orthorhombic PdSn$_4$ (Ccce) by PBE -> near-Fermi-level density of states (DOS, window half-width ≈ 0.2 eV) 0.340 states/eV per atom
In2GaSe2S2 (P3m1), at 4 GPa by r2SCAN+D3(BJ) -> near-Fermi-level density of states (DOS, window half-width ≈ 0.2 eV) 0.460 states/eV per atom
CaSn2ZnO4 (P4mm) by r2SCAN (remark: doubtful: it includes the strain energy of another functional's geometry) -> E$_f$ -1.72 eV per atom
tetragonal In$_2$GaAs$_3$ (I$\bar{4}$m2), (001) biaxial strain, ε = +1.2% by HSEsol -> calculated E$_g$ 0.40 eV
tetragonal La$_3$Ti$_2$N$_3$O$_4$ (I$\bar{4}$m2), uniaxial [110] strain of +2%, laterally clamped by PBE -> mean NN distance 2.163 Å, min. Ti–1NN distance 1.932 Å, distance from titanium to the furthest atom in its first coordination sphere 2.009 Å
orthorhombic Ca$_3$AsSb (Pmm2) by PBE (remark: doubtful) -> hole effective mass m$_h$* harmonically averaged over directions 0.677 mₑ
trigonal RuPt$_2$Ni$_2$Si$_4$ (P3m1) by MACE-MPA-0 (machine-learned potential) -> second-order elastic constant C$_{11}$ 170.1 GPa, second-order elastic constant C$_{12}$ 153.4 GPa, second-order elastic constant C$_{13}$ 108.8 GPa, second-order elastic constant C$_{33}$ 200.3 GPa, second-order elastic constant C$_{44}$ -56.05 GPa
tetragonal ordered Sc$_{0.5}$In$_{0.5}$N (P4/mmm) by PBEsol (remark: doubtful) -> relative permittivity ε$_r$ (electronic contribution, averaged over directions) 10.83, mean long-wavelength refractive index 3.291
tausonite (SrTiO$_3$), (001) biaxial strain, ε = -1% by HSE06 -> calculated direct band gap 3.689 eV; vs lab value: unstrained SrTiO3 (perovskite, Pm-3m): smallest direct gap 3.75 eV (ellipsometry)
SnSb$_2$Te$_4$, 2D slab, under an in-plane biaxial strain of -1.2% by PBE -> E$_{vac}$ − E$_{VBM}$ 4.78 eV
tetragonal MgNiGa$_4$ (I4/mcm) by PBE -> cell volume per atom 17.0 Å³ per atom
rhombohedral ordered Ge$_{0.6}$Si$_{0.4}$ (R3m) by r2SCAN (remark: doubtful: it includes the strain energy of another functional's geometry) -> E$_f$ 0.02 eV per atom
orthorhombic Sc$_3$RuIr$_2$P$_3$ (Amm2), (010) biaxial strain, ε = -2% by PBEsol -> distance from phosphorus to the furthest atom in its first coordination sphere 2.679 Å, out-of-plane strain normal to (010) 1.505 %
ZrSi5N8 (Pm) by PET-MAD-S 1.6 (machine-learned potential) -> wavenumber of the lowest-lying optical phonon at the Brillouin zone centre (negative if imaginary) 78.54 cm⁻¹
trigonal WMoS$_2$Se$_2$ (P3m1), external pressure of 2 GPa by GFN1-xTB (tight binding) -> average electron effective mass 1.10 mₑ
monoclinic ordered Hf$_{0.5}$Zr$_{0.5}$O$_2$ (Pc) by GW (G0W0 from PBE) -> calculated direct band gap 5.853 eV
ZnBC (P-6m2) by r2SCAN -> near-Fermi-level density of states (DOS, window half-width ≈ 0.2 eV) 0.244 states/eV per atom
orthorhombic InGa$_3$AlSb$_5$ (Imm2), +2.4% (001) biaxial strain, out-of-plane dimension fixed by PBE -> mean NN distance 2.762 Å, min. In–1NN distance 2.872 Å, distance from indium to the furthest atom in its first coordination sphere 2.872 Å
tetragonal rutile VO$_2$ by revTPSS -> total magnetic moment per atom 0.33 μB/atom
trigonal Ga$_4$TeSe$_2$S (P3m1), (0001) biaxial strain, ε = -2.4% by HSE06@PBE -> calculated direct band gap 1.238 eV
tetragonal In$_4$NPAs$_2$ (I$\bar{4}$) by r2SCAN -> cell length a 5.796 Å, c lattice constant 11.41 Å, ρ$_{calc}$ 5.668 g/cm3, mean NN distance 2.359 Å
hexagonal ordered GaSe$_{0.5}$S$_{0.5}$ (P$\bar{6}$m2) by PBE+D3 -> E$_f$ -0.68 eV per atom
monoclinic Mg4SSeTe2 (No. 6), under 1.5 GPa by PBEsol -> cell volume per atom 28.1 Å³ per atom
rhombohedral ordered GaP$_{0.6}$As$_{0.4}$ (R3m) by LDA (remark: doubtful: it includes the strain energy of another functional's geometry) -> E$_f$ -0.34 eV per atom